hexagonal LaMnP (space group P6₃/mmc, hexagonal)
functional: PBE
formation energy: -0.76 eV/atom

TiSiC2 (space group P63mc), +3% biaxial strain in the (0001) plane
functional: PET-MAD-S 1.6 (machine-learned potential)
volume: 12.2 Å³/atom

tetragonal SnZnO₂ (space group P4mm, tetragonal)
functional: revTPSS
remark: doubtful: it includes the strain energy of another functional's geometry
formation energy: -1.17 eV/atom

cubic AgCuNiBi (space group F-43m, cubic), on the lattice of AgCuNiSn
functional: LDA
density of states within about 0.2 eV of the Fermi level: 0.307 states/eV per atom
mean Fermi velocity: 7.330 10⁵ m/s
largest spin moment on one atom: 0.000 μB

V2WHf2C5 (space group R-3m)
functional: rev-vdW-DF2
volume: 10.5 Å³/atom

CsCdBr3 (space group P63/mmc)
functional: r²SCAN
volume: 35.3 Å³/atom
lab value: CsCdBr3 (P63mc): volume = 34.87 Å³/atom (293 K, diffraction)

orthorhombic yttrium orthoaluminate (YAlO₃) (space group Imma, orthorhombic), +2% biaxial strain in the (001) plane
functional: PBEsol
remark: doubtful
hole mass (harmonic mean over directions): 1.836 m_e

monoclinic Mo₄S₄SeTe₃ (space group Cm, monoclinic), -0.8% biaxial strain in the (100) plane
functional: PBE+D3(BJ)
lattice constant a: 26.52 Å
lattice constant b: 3.263 Å
lattice constant c: 5.635 Å
density: 6.784 g/cm³
mean distance to the nearest neighbour: 2.486 Å
shortest distance from Te to its first shell of neighbours: 2.684 Å

LaLuTa2S8 (space group Cm)
functional: PET-OMat-S (machine-learned potential)
lowest optical phonon at the zone centre (negative if imaginary): -46.27 cm⁻¹

hexagonal MgCo₆Si₆ (space group P6/mmm, hexagonal)
functional: SevenNet-l3i5 (machine-learned potential)
formation energy: -0.48 eV/atom

CrPbO4 (space group Cmmm), +1% biaxial strain in the (001) plane, other dimensions held
functional: PBEsol
net magnetic moment: 0.33 μB/atom

trigonal Nb₂W₂Se₅Te₃ (space group P3m1, trigonal)
functional: PBEsol
density of states within about 0.4 eV of the Fermi level: 0.425 states/eV per atom

BaCaOSe (space group P4/mmm), at 4.5 GPa
functional: PBE
volume: 23.7 Å³/atom

monoclinic Ta₂Br (space group C2/m, monoclinic)
functional: PBE
remark: doubtful: it includes the strain energy of another functional's geometry
formation energy: 0.17 eV/atom

rhombohedral CrAuO₂ (space group R-3m, rhombohedral), at 10 GPa
functional: SevenNet-l3i5 (machine-learned potential)
elastic constant C44: 22.07 GPa
Poisson's ratio (Hill average): 0.408
longitudinal speed of sound in a polycrystal: 4.856 km/s
transverse speed of sound in a polycrystal: 1.913 km/s
elastic Debye temperature: 283.2 K

B2 ScRu (space group Pm-3m, cubic), -2.4% uniaxial strain along [001]
functional: MACE-MPA-0 (machine-learned potential)
lowest optical phonon at the zone centre (negative if imaginary): 158.6 cm⁻¹